formula & space group & case & measured & functional & result \\
\hline
Hg$_{4}$Zn$_{2}$Se$_{3}$Te$_{3}$ & #6 & As at the Te position (next to 4 Hg), 1/6 substitution & - & r2SCAN & lattice constant a 7.520 Å; lattice constant b 4.332 Å; lattice constant c 10.81 Å; mean distance from the doped site to its 4 nearest neighbours 2.565 Å; change in volume per atom -2.141 % \\
SrTe3 & P-421m & - & - & PBEsol & lattice constant a 7.764 Å; lattice constant c 4.145 Å \\
CaBi$_{2}$O$_{6}$ & #162 & La at the Ca position, 1/6 substitution & - & r2SCAN & lattice constant a 5.567 Å; lattice constant c 5.026 Å; mean distance from the doped site to its 6 nearest neighbours 2.447 Å; change in volume per atom 1.740 % \\
BaCa2Mg2Sn2 & R-3m & Ag substituting for Mg, 1 in 8 & - & r2SCAN & lattice constant a 5.077 Å; lattice constant c 29.17 Å; mean distance from the doped site to its 6 nearest neighbours 3.048 Å; change in volume per atom -0.344 % \\
Sc$_{3}$Pt$_{2}$Al & #12 & Ga at the Al position, 1/6 substitution & - & r2SCAN & lattice constant a 15.17 Å; lattice constant b 3.570 Å; lattice constant c 4.367 Å; mean distance from the doped site to its 12 nearest neighbours 2.965 Å; change in volume per atom -0.196 % \\
NiAu$_{5}$ & - & (100) film, ~13 Å thick ({100} of the parent tetragonal lattice) & - & PBEsol & lattice constant a 2.912 Å; lattice constant b 7.535 Å; mean distance to the nearest neighbour 2.679 Å; height between the outermost atoms 11.45 Å \\
HPbSeBr & #12 & S at the Br position, 1/6 substitution & - & r2SCAN+rVV10 & lattice constant a 11.38 Å; lattice constant b 4.237 Å; lattice constant c 9.368 Å; mean distance from the doped site to its 3 nearest neighbours 2.834 Å; change in volume per atom -1.100 % \\
Cd$_{2}$ZnSSe$_{2}$ & #36 & Cu at the Zn position, 1/6 substitution & - & r2SCAN & lattice constant a 12.50 Å; lattice constant b 7.181 Å; lattice constant c 6.757 Å; mean distance from the doped site to its 4 nearest neighbours 2.360 Å; change in volume per atom -0.526 % \\
Ta$_{2}$CrFe & #225 & - & - & r2SCAN & lattice constant a 6.108 Å \\
ZrTi2N3 & P-3m1 & O substituting for N (site 2 of 4), 1 in 24 & - & r2SCAN & lattice constant a 3.083 Å; lattice constant c 15.10 Å; mean distance from the doped site to its 6 nearest neighbours 2.233 Å; change in volume per atom 0.165 % \\
eulytite (Bi$_{4}$Si$_{3}$O$_{12}$) & - & H at the O position, 1/24 substitution & - & HSE06 & lattice constant a 10.43 Å; mean distance from the doped site to its nearest neighbour 1.490 Å; change in volume per atom 1.960 % \\
SrSn$_{2}$As$_{2}$ & #166 & - & a = 4.204, c = 26.726 Å (diffraction) & r2SCAN & lattice constant a 4.242 Å; lattice constant c 26.97 Å; density 5.630 g/cm³; mean distance to the nearest neighbour 2.870 Å; shortest distance between two atoms 2.800 Å \\